DFT results

AuYSrS₃ (space group C2/m) by PBEsol → volume 22.3 Å³/atom
HfPo (space group P6₃/mmc) by PBEsol → volume 25.0 Å³/atom; vs measured: volume = 23.95 Å³/atom (diffraction)
In₃Ni₂ (space group P3̄m1), ε_[0001] = +2.4%, uniaxial by CHGNet 0.3.0 (machine-learned potential) → volume 18.2 Å³/atom; vs measured: unstrained In3Ni2 (P-3m1): volume = 17.65 Å³/atom (diffraction)
ZrMg₂SiO₆ (space group R3) by PBEsol → volume 10.0 Å³/atom
HfZr7 (space group Immm) by PBEsol → volume 22.2 Å³/atom
iron(II) selenate (FeSeO₄) (space group Cmcm) by CHGNet 0.3.0 (machine-learned potential) (remark: not the ground state; doubtful: it relaxed to a cell whose proportions differ from the given one's by over 8%) → volume 12.2 Å³/atom
CdAgNaSeS (space group P3m1), ε_[11̄00] = -1.5%, uniaxial by vdW-DF2 → volume 25.7 Å³/atom
In₃BN₂P₂ (space group P3m1), at 1.5 gigapascals by r²SCAN → volume 16.8 Å³/atom
CuCo₈Hf₃ (space group R3m) by r²SCAN → volume 13.1 Å³/atom
ordered Si₀.₂₅Ge₀.₇₅ (space group P3m1), -1.5% equibiaxial strain in (0001) by SCAN → volume 21.5 Å³/atom
Ni₂SbAsO₈ (space group Imm2) by HSE06 → volume 9.9 Å³/atom
NiAg2Cu4 (space group R3m), at 5 GPa by PBEsol → volume 12.5 Å³/atom